First-principles data

We ran r²SCAN on Lu2Si3N4O3 (P-421m) and found that its average volume per atom is 11.4 Å3/atom.
When Cd₃Se₂Te (I4/mmm) is calculated with GGA-PBEsol (remark: without LO-TO splitting), the highest-frequency Γ mode without LO–TO splitting is 145 1/cm.
When Fe₇Mn (P2/m) ((001) biaxial strain, ε = +2%) is calculated with LDA, the calculated energy band gap is 0.00 eV.
When aluminium selenide (P6₁) is calculated with PET-OMAD-S+D3(BJ) (machine-learned potential), the average volume per atom is 22.9 Å3/atom. Experimentally, Al2Se3 (Cc) has a volume of 24.63 Å³/atom (diffraction).
We ran GGA-PBE on InCu₃Sr₂O₇ (Pmmm) (2 GPa) and found that its cell length a is 3.648 Å, its b lattice parameter is 3.875 Å, its lattice parameter c is 11.46 Å, its calculated density is 6.078 g/cm³, its average distance from each atom to its closest neighbor is 2.045 Å and its smallest first-neighbour distance of indium is 2.319 Å.
We ran LDA on a sheet of YLuCl6 (+0.75% biaxial strain in its plane) and found that its calculated Eg^dir is 5.050 eV.
When Ni₂Pd₃CoSi₃ (P3m1) is calculated with TPSS (remark: doubtful: it includes the strain energy of another functional's geometry), the formation enthalpy is -0.21 eV/atom.
When iron orthotantalate (F222) (+1.6% uniaxial deformation along [100], cell otherwise fixed) is calculated with GGA-PBEsol, the average distance from each atom to its closest neighbor is 1.975 Å, the smallest first-neighbour distance of iron is 1.982 Å and the first-shell Fe bond distance (max.) is 2.121 Å.